DFT results

r²SCAN gives Al2Nb2Zr (P4/mbm) a formation energy per atom of -0.37 eV atom⁻¹.
r2SCAN+U shifted to the HSE06 gap predicts that BaCoSbO5 (C2/c) has a refractive index extrapolated to infinite wavelength of 1.99, a high-frequency dielectric constant of 3.96, a RI at 589 nm of 2.07, a long-wavelength birefringence of 0.134, an optical birefringence at 589 nm of 0.163 and a νd of 14.
r2SCAN+rVV10 predicts that Na3Sr2EuBiSb2 (Amm2) has a ⟨q_Bader⟩(Na) of 0.77 e, a ⟨q_Bader⟩(Sr) of 1.38 e, a ⟨q_Bader⟩(Eu) of 1.26 e, a ⟨q_Bader⟩(Bi) of -2.12 e and a ⟨q_Bader⟩(Sb) of -2.10 e.
As measured, Tm15S22 (C2/m) has a volume of 22.04 Å³/atom (diffraction). r²SCAN gives Tm15S22 (C2/m) a cell volume per atom of 22.2 A^3/atom.